Simulation summary

crystal, symmetry, functional, volume [Å³/atom], experiment
gallium(III) phosphate, P2/c, HSE06, 13.5, "GaPO4 (P3121): volume = 12.74 Å³/atom (293 K, diffraction)"
Nb6O, Pmma, r2SCAN, 16.2, -
Ca5Cu2Ga2As4S2, R3m, r2SCAN+rVV10, 21.6, -
FeCo3, Pm-3m, r2SCAN, 11.1, -
ScSbSe3, C2/c, r2SCAN+rVV10, 27.4, -
ordered Ba0.5Ca1.5La3Sc2Mg3Ge5H3, P4mm, r2SCAN, 21.2, -
LaZrGe2, P21/m, r2SCAN+rVV10, 22.4, -
Ca2VN3, C2/c, r2SCAN, 14.0, "volume = 14.09 Å³/atom (293 K, diffraction)"